DFT results

When 2H-GaAs is calculated with DFT (PBE), the lattice constant a is 4.050 Å, the lattice parameter c is 6.674 Å, the mass density is 5.068 g/cm^3 and the ⟨d_NN⟩ is 2.484 Å. Measurements on GaAs (P63mc) find a = 3.989, c = 6.564 Å (powder). Measurements on GaAs (zincblende, F-43m) find a density of 5.31 g/cm³ (300 K).